## LiVCoAl (F-43m), +2.4% biaxial strain in the (001) plane, other dimensions held
B1WC results
calculated smallest direct gap: 1.470 eV
energy relative to the unstrained cell: 14.05 meV/atom
mean in-plane stress, positive in tension: 8.181 GPa

## Ga$_4$Al$_3$PAs$_6$ (R3m)
HSE06 results
calculated smallest direct gap: 1.801 eV

## ordered CdI$_{1.5}$Cl$_{1.5}$ (C2), +2% biaxial strain in the (001) plane
HSE06 results
calculated smallest direct gap: 3.562 eV

## LiLaPtSn (F$\bar{4}$3m)
sX-LDA results
calculated smallest direct gap: 0.899 eV

## CdHg2Zn2Se5 (R3m), +3.6% biaxial strain in the (0001) plane, other dimensions held
HSE06 results
calculated smallest direct gap: 0.680 eV

## Na$_2$TaBiO$_6$ (R3), +0.8% biaxial strain in the (10-10) plane
r2SCAN results
calculated smallest direct gap: 2.000 eV

## stannite copper zinc germanium sulfide (I-42m), -1.5% biaxial strain in the (001) plane
r2SCAN results
calculated smallest direct gap: 0.842 eV
experiment: unstrained Cu2ZnGeS4 (stannite, I-42m): band gap 2.25 eV (300 K, direct)

## Al4SbN3 (P21)
HSE06 results
calculated smallest direct gap: 2.503 eV

## CsNaLi2Se2 (P4mm)
PBEsol results
calculated smallest direct gap: 1.960 eV

## SrCu2O2 (I41/amd), +0.5% biaxial strain in the (001) plane
mBJ results
calculated smallest direct gap: 2.155 eV
experiment: unstrained SrCu2O2 (I41/amd): band gap 3.3 eV (298 K)

## AgCd$_2$GaSe$_4$ (I$\bar{4}$2m)
HSE06 results
calculated smallest direct gap: 1.403 eV
hole mass (harmonic mean over directions): 0.328 m_e
experiment: AgCd2GaSe4 (Pmn21): band gap 1.7 eV (293 K, optical absorption edge)

## Ba$_2$In$_2$O$_5$ (Ima2), +2.4% uniaxial strain along [100], other dimensions held
HSE06 results
calculated smallest direct gap: 2.084 eV
experiment: Ba2In2O5 (Ima2): optical gap 2.94 eV (at an unstated temperature, by diffuse reflectance spectroscopy, on a polycrystal)

## Zr$_2$SnPtSe$_8$ (P3m1), +1% biaxial strain in the (0001) plane
BEEF-vdW results
calculated smallest direct gap: 0.955 eV

## Rb$_2$SeBr$_4$ (I4/mmm), -1% biaxial strain in the (110) plane
evGW0@r2SCAN results
calculated smallest direct gap: 4.516 eV

## NaFeO$_3$ (R$\bar{3}$)
HSE06 results
calculated smallest direct gap: 2.843 eV
largest spin moment on one atom: 2.721 μB

## NaLi$_2$YP$_2$ (P$\bar{3}$m1)
DD-RSH-CAM results
calculated smallest direct gap: 2.129 eV